When SnPtHf (F-43m) is measured, the volume is 20.94 Å³/atom (diffraction). Calculations on cubic SnPtHf (F-43m, no. 216) with DFT (r2SCAN) yield a volume of 21.3 Å³/atom.
With r2SCAN+rVV10, we obtain for hexagonal PaRbTe₃ (P6₃/mmc, no. 194) a volume of 41.0 Å³/atom.
With DFT (r2SCAN), we obtain for URhPO (P4/nmm) a volume of 15.4 Å³/atom.
With DFT (r2SCAN), we obtain for monoclinic AgK₃F₇ (Cm, no. 8) a volume of 16.8 Å³/atom.
Calculations on YSc3Al8 (P3m1) with DFT (r2SCAN) yield a volume of 18.6 Å³/atom.
With DFT (r2SCAN), we obtain for hexagonal Zn₃Ni₂Hf₃ (P-62m, no. 189) a volume of 16.2 Å³/atom.
With DFT (r2SCAN), we obtain for tetragonal BiSn₂Pt₉ (P4/mmm, no. 123) a volume of 16.8 Å³/atom.
Calculations on monoclinic Cu₂Sc₅ (C2/c, no. 15) with DFT (r2SCAN) yield a volume of 20.6 Å³/atom.
With DFT (r2SCAN), we obtain for tetragonal Au₄CuMn (P4/mmm, no. 123) a volume of 16.2 Å³/atom.
With DFT (r2SCAN), we obtain for Co3Ni (Cmmm) a volume of 10.7 Å³/atom.
With r2SCAN+rVV10, we obtain for triclinic C₁₃H₁₀BrClN₂PdS (P-1, no. 2) a volume of 11.6 Å³/atom.
Calculations on Sr3PtGa3Ge2 (P-62m) with DFT (r2SCAN) yield a volume of 22.8 Å³/atom.
Calculations on monoclinic NbTaNa₂N₄ (P2/m, no. 10) with DFT (r2SCAN) yield a volume of 11.9 Å³/atom.
With DFT (r2SCAN), we obtain for hexagonal Nb₆InTe₈ (P-6, no. 174) a volume of 24.8 Å³/atom.
Experiment gives Au(NO2)(NO3)4 (P21/c) a volume of 13.02 Å³/atom (293 K, diffraction). With r2SCAN+rVV10, we obtain for Au(NO2)(NO3)4 (P21/c) a volume of 12.2 Å³/atom.
Calculations on orthorhombic Al₉Au₂Sr₃ (Immm, no. 71) with DFT (r2SCAN) yield a volume of 21.4 Å³/atom.